Q: What does PBEsol give for CuAu-ordered silver indium selenide?
A: The lattice constant a is 4.207 Å, the lattice constant c is 6.150 Å, the density is 5.806 g/cm³, the mean distance to the nearest neighbour is 2.601 Å, the shortest distance from Se to its first shell of neighbours is 2.597 Å and the longest distance from Se to its first shell of neighbours is 2.615 Å.
Experiment gives AgInSe2 (chalcopyrite, I-42d) a density of 5.81 g/cm³ (X-ray).

Task: estimate the r²SCANh result for In3Cu5O4 in C2 (+2% biaxial strain in the (001) plane, other dimensions held) (remark: doubtful).
Answer: computed band gap 0.60 eV

Q: What does MS2 give for ordered Na0.75Rb0.25F in Pm-3m (remark: doubtful)?
A: The hole mass (harmonic mean over directions) is 1.711 m_e.

Task: estimate the PBE result for Sr2HfSnO6 in C2/m.
Answer: formation energy -2.83 eV/atom

Task: estimate the rev-vdW-DF2 result for β-SnS in Cmcm (-2.4% uniaxial strain along [001]).
Answer: energy relative to the unstrained cell 2.971 meV/atom and uniaxial stress, positive in tension -1.614 GPa

Q: What does PBE give for YGa3 in Pm-3m (remark: doubtful)?
A: The mean Fermi velocity is 7.628 10⁵ m/s.

Q: What does PBEsol give for a 2D sheet of ordered GaSe0.75S0.25 (biaxially strained in plane by -0.5%) (remark: doubtful)?
A: The hole mass (harmonic mean over directions) is 2.957 m_e.

Q: What does PET-OMat-S+D3(BJ) (machine-learned potential) give for trigonal tellurium in P3_221?
A: The shear modulus (Hill average) is 13.47 GPa, the Young's modulus (Hill average) is 35.74 GPa, the elastic constant C11 is 45.22 GPa, the elastic constant C12 is 20.41 GPa, the elastic constant C13 is 36.82 GPa and the elastic constant C33 is 55.78 GPa.
Experiment gives Te (P3221) a shear modulus of 16.7 GPa (A8), a Young's modulus of 40 GPa (hexagonal), a C11 of 32.7 GPa (single crystal, 295 K, sound velocity), a C12 of 9.1 GPa (single crystal), a C13 of 24.9 GPa (trigonal, single crystal, constant electric field) and a C33 of 71 GPa (single crystal).

Task: estimate the SevenNet-0 (machine-learned potential) result for Au3Mg2 in P-3m1.
Answer: formation energy -0.46 eV/atom

Q: What does PBEsol give for SiGa in F-43m (remark: doubtful)?
A: The lattice constant a is 5.583 Å and the mean distance to the nearest neighbour is 2.417 Å.

Q: What does non-SCC DFTB (tight binding) give for carbon (C) in Fd-3m (ε_[001] = +4.5%, uniaxial)?
A: The volume is 5.9 Å³/atom.
As measured, unstrained C (Fd-3m) has a volume of 5.67 Å³/atom (313 K, diffraction).

Task: estimate the PBEsol result for ordered In0.5Al0.5N in P3m1 ((0001) biaxial strain, ε = -0.5%).
Answer: computed smallest direct gap 0.912 eV
When In0.5Al0.5N (alloy, wurtzite, P63mc) is measured, the optical gap is 2.56 eV (film, sputtered on sapphire, degenerate n-type 10^20-10^21 cm-3, Burstein-Moss shifted).

Task: estimate the HSE06@PBE result for SnSe2O6 in Pa-3 (ε_[001] = -0.75%, uniaxial).
Answer: computed band gap 4.71 eV

Task: estimate the PBEsol result for K4HI3 in P4/mmm.
Answer: bulk modulus 12 GPa

Task: estimate the PBE result for silicon (Si) in P6_3/mmc (remark: doubtful).
Answer: mean Fermi velocity 14.22 10⁵ m/s

Q: What does PBE give for ordered Cd0.5Zn0.5Te in P3m1 ((0001) biaxial strain, ε = +1.5%)?
A: The lowest optical phonon at the zone centre (negative if imaginary) is 34.43 cm⁻¹.